Simulation summary

Compound  Space group  Theory  Remark  Enthalpy of formation [eV per atom]  measured
Ga3Rh  Pm-3m, no. 221  optB88-vdW  -  -0.09  Ga3Rh (P42/mnm): formation enthalpy -179 kJ/mol (by direct synthesis calorimetry)
anatase TiO2  -  MACE-MPA-0+D3(BJ) (machine-learned potential)  -  -3.22  formation enthalpy -3.246 eV/atom (anatase, 298 K)
Cd2Ca  P6/mmm, no. 191  MACE-MPA-0 (machine-learned potential)  -  -0.34  -
Pt2GeSi  P4mm, no. 99  GGA-PBE  doubtful: it includes the strain energy of another functional's geometry  -0.46  -
InTlS2  I4/mcm, no. 140  GGA-PBEsol  -  -0.51  -
Al3Cu  I4/mmm, no. 139  MACE-MPA-0 (machine-learned potential)  -  -0.02  -
TaIrRh2  P4/mmm  GGA-PBE  -  -0.64  -
LiNa2F3  Immm, no. 71  PET-MAD-S 1.6+D3(BJ) (machine-learned potential)  -  -3.05  -
TaNbC2  P-6m2  MACE-MPA-0 (machine-learned potential)  -  -0.22  -
TaZr2C2N  P-3m1, no. 164  GGA-PBEsol  -  -1.24  -
TaWC2  Pmm2, no. 25  r²SCAN  -  -0.24  -
Al8OsRu3  Immm, no. 71  GGA-PBEsol  -  -0.64  -
Al2Ru3Ti  P-3m1, no. 164  MACE-MPA-0 (machine-learned potential)  -  -0.75  -
NbRuNiSi2  I-4m2  DFT-LDA  -  -0.54  -
VTaC  P3m1, no. 156  r²SCAN  -  -0.61  -
Sr5Ba3  I4/mmm, no. 139  PET-OMAD-S (machine-learned potential)  -  0.00  -
Al2NP  R3m  PET-OMAD-S (machine-learned potential)  -  -0.69  -
Al2PtIr  P4/mmm, no. 123  RPBE  -  -0.93  -
AlRu2Ta3  P4/mmm, no. 123  PET-OMat-S (machine-learned potential)  -  -0.25  -
NaTl-type ZnLi  Fd-3m, no. 227  GGA-PBEsol  -  -0.20  -
Zr3TiN4  P4/mmm, no. 123  PET-OMat-S (machine-learned potential)  -  -1.77  -
SnHfTe4  I-4, no. 82  r2SCAN+rVV10  doubtful: it includes the strain energy of another functional's geometry  -0.33  -
SnSiGe2  P-4m2  PET-OMAD-S (machine-learned potential)  -  0.06  -
NbTaHf2C4  P4/mmm, no. 123  GGA-PBE  -  -0.83  -
W2PbSrO8  I-4, no. 82  r²SCAN  doubtful: it includes the strain energy of another functional's geometry  -2.49  -
MgGeP2  I-42d  GGA-PBEsol  -  -0.29  -
K4ZnP2  R-3m  GGA-PBE  -  -0.42  -
SnAuAg  I4/mmm, no. 139  GGA-PBEsol  -  -0.13  -
Ga2AlNAs2  I-4m2  SCAN  doubtful: it includes the strain energy of another functional's geometry  -0.26  -
GaCaN  P4/nmm, no. 129  r2SCAN+D3(BJ)  -  -0.92  -
TaTiSi2  P4/mmm, no. 123  r²SCAN  -  -0.30  -
marcasite-type FeSe2  -  GGA-PBE  doubtful: it includes the strain energy of another functional's geometry  -0.34  formation enthalpy -109 kJ/mol (give or take 0.052, at 298 K)